At the HSEsol level, the (10-10) surface of La2Zn6Ge3 (space group P-62m) (19.7 Å film) shows a theoretical energy band gap of 0.0 eV.
At the HSE06+D3(BJ) level, monoclinic Hf3S5Se3Ti (space group #8) shows a theoretical energy band gap of 1.1 eV.
At the DFT-HSE06 level, orthorhombic GeMnNi (010) (5.4-Å-thick slab) shows a theoretical energy band gap of 0.0 eV.
At the DFT-HSE06 level, tetragonal Ag4Cu (110) (space group #87) (13.4-Å-thick slab) shows a theoretical energy band gap of 0.0 eV.
At the rVV10 level, a sheet of AgP2F12 (space group P-1) (1 layer) shows a theoretical energy band gap of 0.0 eV.
At the DFT (LDA) level, monoclinic In2NbO8Ta (space group #3) shows a theoretical energy band gap of 3.3 eV.
According to HSE06+D3(BJ), a two-dimensional crystal of monoclinic ordered MoSe1.8Te0.2 (space group #8) (2-layer slab) has a theoretical energy band gap of 1.6 eV. When MoSe1.8Te0.2 (alloy, P63/mmc) is measured, the optical gap is 1.49 eV (1 layer, photoluminescence peak).
At the r2SCAN+D3(BJ) level, tetragonal CaGeSr (space group #129) shows a theoretical energy band gap of 0.7 eV.
At the DFT-PBEsol level, SrNb2O6 (space group C2/m) shows a theoretical energy band gap of 3.6 eV. In the lab, SrNb2O6 (P21/c) shows a band gap of 4.18 eV (powder, UV-vis diffuse reflectance absorption edge).
According to HISS, hexagonal AlFe3Si2 (space group #191) has a theoretical energy band gap of 0.0 eV.
According to HISS, trigonal AgCl6FrSn (space group #149) has a theoretical energy band gap of 4.3 eV.
At the DFT (LDA) level, monoclinic AsGa2InSb2 (space group #8) shows a theoretical energy band gap of 0.0 eV.
At the DFT-PBEsol level, YPtAg (space group Cmcm) shows a theoretical energy band gap of 0.0 eV.
According to HSE12s+SOC, orthorhombic Ba3Cu2O5 (010) (space group #71) (4.0-Å-thick slab) has a theoretical energy band gap of 0.4 eV.
According to DFT (LDA), tetragonal Al5Ir4Pt (space group #123) has a theoretical energy band gap of 0.0 eV.
At the DFT-r2SCAN level, a two-dimensional crystal of orthorhombic GeScSe3 (space group #36) (2-layer slab) shows a theoretical energy band gap of 0.0 eV.
At the HISS level, monoclinic Ba2SnZn (010) (space group #11) (7.2-Å-thick slab) (remark: doubtful: the gap is so narrow that the bands may be crossed or inverted) shows a theoretical energy band gap of 0.1 eV.
At the DFT-HSE06 level, tetragonal CaCo4Sn6 (space group #121) shows a theoretical energy band gap of 0.0 eV.
At the HISS+SOC level, orthorhombic CaH4Pt (100) (space group #71) (9.6-Å-thick slab) shows a theoretical energy band gap of 2.6 eV.
According to DFT-HSE06, rhombohedral CCr2Ga (11-20) (space group #166) (7.1-Å-thick slab) has a theoretical energy band gap of 0.0 eV. In experiments on bulk CCr2Ga (Cr2AlC type, P63/mmc), the band gap is 0 eV (a metal, no gap).
According to DFT-HSE06, a (100)-oriented film of HfMgZn (≈8 Å thick, Mg → In substitution at the outermost Mg sites) has a theoretical energy band gap of 0.0 eV.
According to r2SCAN+rVV10, orthorhombic BiO3V (100) (space group #62) (11.2-Å-thick slab) has a theoretical energy band gap of 0.2 eV.
According to DFT-HSE06, the (100) surface of SrIrBN (space group P4/nmm) (13.1 Å film) has a theoretical energy band gap of 0.0 eV.
At the HSE03 level, orthorhombic Ag5In3 (space group #38) shows a theoretical energy band gap of 0.0 eV.
According to DFT-HSE06, cubic NiRuY2 (110) (space group #225) (7.1-Å-thick slab) has a theoretical energy band gap of 0.0 eV.
According to DFT-r2SCAN, orthorhombic GePtSc (001) (space group #62) (11.1-Å-thick slab) has a theoretical energy band gap of 0.0 eV.
At the HISS level, tetragonal Mo4Rh5Zn (101) (space group #123) (5.4-Å-thick slab) shows a theoretical energy band gap of 0.0 eV.
According to DFT-HSE06, rhombohedral ordered Ca0.5Sr0.5Cd (space group #160) has a theoretical energy band gap of 0.0 eV.
According to DFT-HSE06, Mg4Au5Al (space group P4/mmm) has a theoretical energy band gap of 0.0 eV.
According to HISS, the (001) surface of UPb2TeO8 (space group P21/c) (11.9 Å film) has a theoretical energy band gap of 4.4 eV.
According to DFT-HSE06, trigonal Ac2S2Te (11-20) (space group #164) (7.3-Å-thick slab) has a theoretical energy band gap of 2.3 eV.
According to DFT-HSE06, cubic AgBaBiSr (110) (space group #216) (8.6-Å-thick slab) has a theoretical energy band gap of 0.1 eV.